First-principles data

Q: What does DFT-LDA give for Se2 Te2 Ti1 W1 (P-6m2)?
A: The average DOS within approximately ±0.2 eV of the Fermi level is 0.395 states/eV per atom.

Q: What does GGA-PBEsol give for ordered InP0.5As0.5 (R-3m)?
A: The average DOS within approximately ±0.2 eV of the Fermi level is 0.530 states/eV per atom, the ⟨vF⟩ is 7.142 10⁵ m/s, the arithmetic mean of the Voigt and Reuss shear moduli is 32.19 GPa, the E_VRH is 84.84 GPa, the elastic stiffness coefficient c11 is 119.1 GPa and the elastic stiffness coefficient c12 is 51.38 GPa.

Q: What does GGA-PBEsol give for Au1 Mn3 Zn2 (P-3m1)?
A: The average DOS within approximately ±0.2 eV of the Fermi level is 0.793 states/eV per atom, the spin polarization near the Fermi level is -52.60 % and the highest spin moment of any atom is 3.343 μB.

Q: What does GGA-PBE give for Cu3 Mg1 Pd1 V3 (P4mm) (under biaxial strain of +2.4% in the (001) plane) (remark: doubtful: the average over energy may be far from the value at the Fermi level itself, and can even change the other way)?
A: The average DOS within approximately ±0.2 eV of the Fermi level is 0.615 states/eV per atom.

Q: What does r²SCAN give for Ge1 Pt1 (P-3m1)?
A: The average DOS within approximately ±0.2 eV of the Fermi level is 0.363 states/eV per atom.

Q: What does GGA-PBE give for C1 Mn2 Re1 Sn1 (P4/mmm) (ε_biax = +1% in the (001) plane, all other strains zero)?
A: The average DOS within approximately ±0.2 eV of the Fermi level is 0.617 states/eV per atom, the spin polarization near the Fermi level is -20.75 % and the highest spin moment of any atom is 1.412 μB.

Q: What does r²SCAN+D3(BJ) give for Cl1 Sb1 Sn1 (P3m1) (pressure: 6 GPa) (remark: doubtful)?
A: The average DOS within approximately ±0.2 eV of the Fermi level is 0.201 states/eV per atom.

Task: estimate the PW91 result for Nb1 O6 Sr2 Ti1 (P4/mmm) (under biaxial strain of -0.5% in the (001) plane).
Answer: average DOS within approximately ±0.2 eV of the Fermi level 0.210 states/eV per atom

Q: What does PBEsol+D3(BJ) give for Sn1 Te2 Zn1 (R-3m) (pressure: 3 GPa)?
A: The average DOS within approximately ±0.2 eV of the Fermi level is 0.323 states/eV per atom and the ⟨vF⟩ is 8.629 10⁵ m/s.

Task: estimate the GGA-PBE result for Fe1 O2 Sr1 (P4/mmm) (under biaxial strain of +0.8% in the (001) plane).
Answer: average DOS within approximately ±0.2 eV of the Fermi level 0.485 states/eV per atom, ⟨vF⟩ 3.424 10⁵ m/s, spin polarization near the Fermi level -64.89 % and highest spin moment of any atom 2.772 μB
Experiment gives Fe1 O2 Sr1 (P4/mmm) an ordered moment of 3.6 μB (for Fe, at 10 K, by neutron diffraction, on a powder).

Q: What does GGA-PBEsol give for C4 Hf3 N1 Sc2 (R3m)?
A: The average DOS within approximately ±0.2 eV of the Fermi level is 0.265 states/eV per atom.

Task: estimate the optB88-vdW result for Cu3Au-type Au3Li (remark: doubtful).
Answer: average DOS within approximately ±0.2 eV of the Fermi level 0.271 states/eV per atom and ⟨vF⟩ 9.074 10⁵ m/s

Task: estimate the GGA-PBE result for Cd3 In1 (Pm-3m).
Answer: average DOS within approximately ±0.2 eV of the Fermi level 0.381 states/eV per atom, ⟨vF⟩ 13.60 10⁵ m/s, arithmetic mean of the Voigt and Reuss shear moduli 4.64 GPa, E_VRH 13.41 GPa, elastic stiffness coefficient c11 57.22 GPa and elastic stiffness coefficient c12 30.84 GPa

Task: estimate the GGA-PBEsol result for Bi1 O3 Ru1 (Pm-3m).
Answer: average DOS within approximately ±0.2 eV of the Fermi level 0.736 states/eV per atom, spin polarization near the Fermi level -40.52 % and highest spin moment of any atom 0.665 μB

Task: estimate the r²SCAN result for Al1 Cu1 (P-6m2) (uniaxially strained by -2.25% along [0001]).
Answer: average DOS within approximately ±0.2 eV of the Fermi level 0.221 states/eV per atom, ⟨vF⟩ 8.509 10⁵ m/s, E_strain 5.196 meV/atom and uniaxial stress σ (positive in tension) -5.780 GPa

Task: estimate the LAK result for Al1 Ni1 (R-3m).
Answer: average DOS within approximately ±0.2 eV of the Fermi level 0.380 states/eV per atom and ⟨vF⟩ 6.537 10⁵ m/s

Task: estimate the GGA-PBE result for ordered NbAs0.5P0.5 (Imm2) (+3.6% [100]/[010] shear strain) (remark: doubtful).
Answer: average DOS within approximately ±0.2 eV of the Fermi level 0.185 states/eV per atom

Task: estimate the DFT-LDA result for Pd1 Si2 Tl2 (P-3m1).
Answer: average DOS within approximately ±0.2 eV of the Fermi level 0.348 states/eV per atom

Task: estimate the GGA-PBEsol result for Co1 Cu1 Fe3 Pd1 (Amm2).
Answer: average DOS within approximately ±0.2 eV of the Fermi level 0.657 states/eV per atom, spin polarization near the Fermi level -57.09 % and highest spin moment of any atom 2.775 μB

Q: What does PBE+SOC give for Mo1 N2 Zr1 (P-3m1)?
A: The average DOS within approximately ±0.2 eV of the Fermi level is 0.328 states/eV per atom and the ⟨vF⟩ is 3.435 10⁵ m/s.

Q: What does PW91 give for Mo1 N4 Ti2 Zr1 (R3m) (+1.12% [0001]/[1-100] shear strain)?
A: The average DOS within approximately ±0.2 eV of the Fermi level is 0.464 states/eV per atom.

Q: What does revTPSS give for Br1 In2 Sb1 (P-6m2)?
A: The average DOS within approximately ±0.2 eV of the Fermi level is 0.431 states/eV per atom.

Task: estimate the PW91 result for C2 Hf1 Ta1 (R-3m).
Answer: average DOS within approximately ±0.2 eV of the Fermi level 0.283 states/eV per atom and ⟨vF⟩ 7.390 10⁵ m/s

Q: What does r²SCAN give for La1 Li1 Nb1 O6 Ti1 (F-43m)?
A: The average DOS within approximately ±0.2 eV of the Fermi level is 0.206 states/eV per atom.